Simulation summary

Formula & Space group & System & Method & Remark & Result & experimental value \\
\hline
Fe8Au & Immm & spins ferromagnetic & r²SCAN & - & electronic density of states near the Fermi level (within about 0.4 eV) 0.553 states/eV per atom; spin polarization around the Fermi energy -54.52 %; largest atomic spin magnetic moment 2.952 Bohr magnetons & - \\
Y4P3 & R-3m & at 4 GPa & r²SCAN & - & lattice parameter a 3.937 Å; cell length c 37.32 Å; ρ 4.459 g/cm3; average nearest-neighbour interatomic distance 2.730 Å; mean P-site bond distance (CN = 6) 2.765 Å & - \\
PbSi$_3$C$_2$Ge$_2$ & P$\bar{4}$m2, no. 115 & - & PET-MAD-S 1.6 (machine-learned potential) & - & volume 17 Å^3/atom & - \\
Ni$_4$Al & I4/m, no. 87 & - & r²SCAN & - & volume 11 Å^3/atom & - \\
C$_3$H$_{20}$N$_4$O$_{10}$ & Fmm2, no. 42 & at 2 GPa & DD-RSH-CAM & - & calculated VBM–CBM gap 10.1 eV & - \\
ordered VS$_{0.8}$Se$_{1.2}$ & P3m1, no. 156 & - & rev-vdW-DF2 & - & electronic density of states near the Fermi level (within about 0.4 eV) 0.657 states/eV per atom & - \\
Ti3Sn2S3Se7 & P3m1 & on the lattice of Hf3Sn2S3Se7 & LDA & doubtful: the gap is so narrow that the bands may be crossed or inverted & calculated VBM–CBM gap 0.0 eV & - \\
hexagonal barium fluoride & - & at 8 GPa & r²SCAN & - & volumetric strain -9.456 % & - \\
Sb2AlNAs2 & P-3m1 & - & PBEsol+D3(BJ) & - & electronic density of states near the Fermi level (within about 0.2 eV) 0.261 states/eV per atom & - \\
CoCu$_3$ & Cmmm, no. 65 & in the CoPt$_3$ lattice & HISS & - & electronic density of states near the Fermi level (within about 0.2 eV) 0.240 states/eV per atom; spin polarization around the Fermi energy -0.12 %; largest atomic spin magnetic moment 2.013 Bohr magnetons & - \\
TiPt$_2$Al$_5$ & I4/mmm, no. 139 & - & MACE-MPA-0 (machine-learned potential) & - & ΔH$_f$ -0.7 eV/atom & - \\
Sc$_5$In$_2$N$_7$ & C2/m, no. 12 & C2/m ordering, 33% unlike pairs & vdW-DF-cx & - & calculated VBM–CBM gap 0.6 eV & - \\
LaBiO$_3$ & P$\bar{3}$m1, no. 164 & - & r²SCAN & - & ρ 8.283 g/cm3; average nearest-neighbour interatomic distance 2.398 Å; lattice parameter a 3.905 Å; cell length c 12.02 Å; mean La-site bond distance (CN = 4) 2.379 Å & - \\
CuIrBr$_6$ & C2/m, no. 12 & - & rev-vdW-DF2 & - & volume 26 Å^3/atom & - \\
Cd$_2$SnS$_3$ & C2/m, no. 12 & C2/m ordering & PBEsol & - & bulk modulus 74 GPa & - \\
beta1-trinickel silicide & - & under biaxial strain of -1% in the (110) plane & PBEsol & - & electronic density of states near the Fermi level (within about 0.2 eV) 0.543 states/eV per atom; Fermi-surface average of v$_F$ 1.521 10⁵ m/s; ΔE vs. the undeformed cell 2.995 meV atom⁻¹; average in-plane normal stress (+ tensile, − compressive) -4.695 GPa & - \\
FePt$_6$Cu & P4/mmm, no. 123 & - & LDA & - & C13 234.6 GPa; C33 373.0 GPa; C44 130.7 GPa; largest atomic spin magnetic moment 3.053 Bohr magnetons; M$_{orb}$ for the most magnetic atomic species 0.026 Bohr magnetons; Poisson's ratio ν$_H$ in the Hill approximation 0.339 & - \\
TiNi$_3$Ge$_2$ & P6$_3$/mmc, no. 194 & uniaxial strain ∥ [0001]: -0.8% & r²SCAN & - & lattice parameter a 4.012 Å; cell length c 10.77 Å; ρ 8.163 g/cm3; average nearest-neighbour interatomic distance 2.427 Å; minimum first-shell distance around Ti 2.656 Å; longest center-to-vertex distance in the Ti coordination polyhedron 2.815 Å & - \\
gamma-TiAl & P4/mmm & - & SCAN+rVV10 & - & ΔH$_f$ -0.4 eV/atom & formation enthalpy -72.7 kJ/mol, or -0.377 eV per atom \\
AgCuHgGeS$_4$ & I$\bar{4}$, no. 82 & uniaxial strain ∥ [100]: -3% & PBEsol & - & calculated VBM–CBM gap 0.0 eV & - \\
Fe$_{2}$UGe$_{2}$ & #139 & - & PET-OMat-S (machine-learned potential) & - & volume 16 Å^3/atom & - \\
Nb$_7$Sn & I4/mmm, no. 139 & under biaxial strain of +2.4% in the (110) plane & GFN1-xTB (tight binding) & - & volume 19 Å^3/atom & - \\
ordered Cd$_{0.75}$Zn$_{0.25}$Te & P$\bar{4}$3m, no. 215 & - & PBEsol & - & lowest ω$_{opt}$(Γ) (< 0 if imaginary) 34.94 cm^-1; refractive index difference n$_e$ − n$_o$ 0.000 & - \\
LaScGeN$_2$O$_2$ & P3m1, no. 156 & - & MACE-MPA-0 (machine-learned potential) & doubtful: the cell is unstable against strain in DFT & bulk modulus 120 GPa & - \\
Ca2CdPBi & Cmc21 & -1.5% uniaxial strain along [100] & SevenNet-l3i5 (machine-learned potential) & doubtful: it relaxed to a cell whose proportions differ from the given one's by over 8% & ΔE vs. the undeformed cell 0.834 meV atom⁻¹; longitudinal stress in uniaxial tension (+) or compression (−) -0.648 GPa & - \\
MgRhSi$_2$ & P2$_1$/m, no. 11 & - & LDA & - & calculated VBM–CBM gap 0.0 eV & - \\
PbCdSSe & R$\bar{3}$m, no. 166 & - & PET-MAD-S 1.6 (machine-learned potential) & - & C44 31.92 GPa; Poisson's ratio ν$_H$ in the Hill approximation 0.315; longitudinal acoustic velocity (polycrystalline average) 3.628 km/s; transverse sound velocity v$_t$ of the polycrystalline aggregate 1.886 km/s; θ$_D$ from elastic constants 215.9 K & - \\
ordered Mg$_{0.5}$Hg$_{0.5}$GeP$_2$ & I$\bar{4}$, no. 82 & uniaxial strain ∥ [001]: -2.4% & TM & - & volume 22 Å^3/atom & - \\
ordered Mg$_2$Si$_{0.5}$Ge$_{0.5}$O$_4$ & F$\bar{4}$3m, no. 216 & under biaxial strain of -1.5% in the (001) plane & HSE06 & - & calculated VBM–CBM gap 6.1 eV & - \\
Li2CrI4 & C2/m & - & r²SCAN & - & volume 30 Å^3/atom & - \\
Ta$_2$Nb$_2$MoP$_5$ & P$\bar{6}$m2, no. 187 & - & PBEsol & - & electronic density of states near the Fermi level (within about 0.4 eV) 0.299 states/eV per atom & - \\
Co$_2$Ga$_2$S$_5$ & P6$_3$/mmc, no. 194 & in the Fe$_2$Ga$_2$S$_5$ lattice & HSE06 & - & calculated VBM–CBM gap 0.0 eV & - \\